First-principles data

We ran LAK on HfGeO4 in P-4m2 (remark: doubtful) and found that its hole mass (harmonic mean over directions) is 1.706 m_e.
We ran LDA on manganese(IV) oxide in #58 and found that its volume is 8.8 Å³ per atom. As measured, MnO2 (P42/mnm) has a volume of 9.25 Å³/atom (diffraction).
When ZrTi3O8 in P2 is calculated with GGA-PBEsol, the hole mass (harmonic mean over directions) is 2.184 m_e.
We ran GGA-PBEsol on Sr3P4 in Fdd2 and found that its volume is 25.1 Å³ per atom. Experimentally, it has a volume of 25.90 Å³/atom (diffraction).
We ran GGA-PBEsol on Ti2NbN3 in #139 and found that its density is 6.557 g/cm³, its mean distance to the nearest neighbour is 2.093 Å, its lattice constant a is 3.023 Å, its lattice constant c is 12.78 Å and its mean distance from the Nb site to its 6 nearest neighbours is 2.148 Å.
We ran r²SCAN on protactinium(IV) bromide in #141 and found that its volume is 32.2 Å³ per atom. As measured, it has a volume of 30.98 Å³/atom (diffraction).
When MgZnAl4O8 in Cm (-1.5% biaxial strain in the (001) plane) is calculated with GGA-PBE, the volume is 9.9 Å³ per atom.
When AlCd2 in I4/mmm is calculated with GGA-PBE, the calculated band gap is 0.00 eV.